{"compound": "L10 PtNi", "space_group": "P4/mmm, tetragonal", "method": "HSEsol", "calculated bandgap [eV]": 0.00, "lab value": "Pt0.5Ni0.5 (alloy, disordered fcc, Fm-3m): band gap = 0 eV (a metal, no gap)"}
{"compound": "ScPt2Ag", "space_group": "I4/mmm", "system": "on the lattice of ScPt2Zn", "method": "vdW-DF-cx", "calculated bandgap [eV]": 0.00}
{"compound": "NbLaS4", "space_group": "I4_1/a, tetragonal", "method": "B3LYP", "calculated bandgap [eV]": 2.54}
{"compound": "Na2TeO4", "space_group": "I-42m", "method": "SCAN+rVV10", "calculated bandgap [eV]": 3.21}
{"compound": "InGaN2", "space_group": "R3m", "system": "at 16 GPa", "method": "PBE0-1/3", "calculated bandgap [eV]": 2.93, "lab value": "In0.5Ga0.5N (alloy, wurtzite, P63mc): band gap = 1.75 eV (film, 295 K, optical absorption)"}
{"compound": "Ga3AsSb2", "space_group": "Imm2, orthorhombic", "method": "hybrid DFT (HSE06)", "calculated bandgap [eV]": 0.76}
{"compound": "Sn7Se5Te2", "space_group": "R-3m, rhombohedral", "method": "SG4", "calculated bandgap [eV]": 0.00}
{"compound": "La2SrS2F4", "space_group": "I4/mmm, tetragonal", "method": "optPBE-vdW", "calculated bandgap [eV]": 1.94}